## RhPt(1 1 0) slab (I4₁/amd), slab thickness = 9.5 Å
PBEsol results
D(E) averaged from about 0.2 eV below to about 0.2 eV above EF: 1.717 states/eV per atom

## Nb₄O₅ (P4₂/nmc)
M11-L results
D(E) averaged from about 0.4 eV below to about 0.4 eV above EF: 0.350 states/eV per atom

## ordered Mg₀.₆Zn₀.₄ (Immm)
r2SCAN results
volume per atom: 19 Å³/atom

## ZrPt₆Sn (P4/mmm), W on the Zr site, sublattice concentration 1/4
vdW-DF3-opt1 results
D(E) averaged from about 0.4 eV below to about 0.4 eV above EF: 0.461 states/eV per atom

## gallium tantalate (Pnc2)
HSE06 results
calculated width of the largest electronic gap close to EF: 5.120 eV
calculated HOMO-LUMO gap: 5.120 eV
observed: GaTaO4 (P2/c): band gap = 4.61 eV (powder, diffuse reflectance)

## kutnahorite (CaMnC₂O₆), Bi on the Mn site, sublattice concentration 1/4
r2SCAN results
substitutional energy: 4.7 eV

## Cs₄ZnAs₂(11-20) slab (R-3m), slab thickness = 15.4 Å
PBEsol results
specific surface energy: 0.2 J/m²

## HgZnO2 (I-42d), (110) surface, 3.5 Å film
vdW-DF3-opt1 results
remark: doubtful: it includes the strain energy of another functional's geometry
specific surface energy: 0.6 J/m²